Calculated properties

Task: estimate the rev-vdW-DF2 result for WGeSiO6 [P2].
Answer: lattice parameter a 5.386 Å, b-axis length 4.997 Å, lattice constant c 5.812 Å, ρ 4.161 g/cm^3, mean NN distance 1.694 Å and lattice angle β of the conventional cell 103.8 °

Q: What does PBE+D3(BJ) give for 3R-NbS2?
A: The ρ is 4.704 g/cm^3, the mean NN distance is 2.464 Å, the lattice parameter a is 3.299 Å, the lattice constant c is 17.64 Å and the average Nb-site bond length (6 nearest neighbors) is 2.465 Å.
In experiments on NbS2 (R3m), the density is 4.4 g/cm³ (rhombohedral, 298 K) and a = 3.34, c = 17.86 Å.

Q: What does DFT (PBE) give for SnSiO4 [P2_1] (uniaxially strained by +0.75% along [001])?
A: The energy difference ΔE with respect to the unstrained lattice is 0.119 meV/atom and the uniaxial stress (tension positive) is 0.220 GPa.

Q: What does DFT (LDA) give for NaBiO2 [R-3m]?
A: The V/N is 14.6 A^3/atom.
As measured, NaBiO2 (C2/c) has a volume of 15.60 Å³/atom (diffraction).

Task: estimate the DFT (PBE) result for In2PAs [P-4m2].
Answer: bulk modulus B 53 GPa

Q: What does SevenNet-l3i5 (machine-learned potential) give for Pb2SeTe [R3m]?
A: The E_form is -0.35 eV/atom.

Q: What does CHGNet 0.3.0+D3(BJ) (machine-learned potential) give for cadmium tin oxide (CdSnO2) [P4mm] (1 GPa) (remark: doubtful: it relaxed to a cell whose proportions differ from the given one's by over 8%; without LO-TO splitting)?
A: The top zone-centre optical mode is 354 cm-1.

Q: What does DFT (PBE) give for PbGe2SiO8 [Cmmm]?
A: The electron effective mass m* is 0.19 mₑ.

Q: What does PET-OMAD-S+D3(BJ) (machine-learned potential) give for W2S3Se [Pmn2_1]?
A: The V/N is 17.2 A^3/atom.

Q: What does DFT (PBEsol) give for Pb5SSe4 [I4/mmm] (biaxially strained by -2.25% in the (110) plane)?
A: The V/N is 26.7 A^3/atom.

Task: estimate the DFT (PBEsol) result for AlSb [Fm-3m] (on the lattice of InSb).
Answer: N(E) within ~0.2 eV of EF 0.689 states/eV per atom and mean Fermi velocity ⟨vF⟩ 8.420 10⁵ m/s

Q: What does DFT (PBEsol) give for AsSbSTe2 [R3m] (remark: doubtful)?
A: The lattice constant c is 27.91 Å.